HSE06 predicts that Na3ScF6 (space group P21/c) has a formation energy of -3.4 eV per atom.
r2SCAN predicts that Fe2CoPd (space group Fm-3m) has a net magnetic moment of 2.1 μB per atom.
the free ion's multiplets predicts that Eu1 O7 P2 Rb1 (space group R3m, no. 160) has a free f ion's effective moment at 300 K of 3.1 μB.
PBE predicts that Bi2O3 (space group Pnma) has a volume of 17 Å³ per atom. Experiment gives Bi2O3 (P-421c) a volume of 16.91 Å³/atom (diffraction).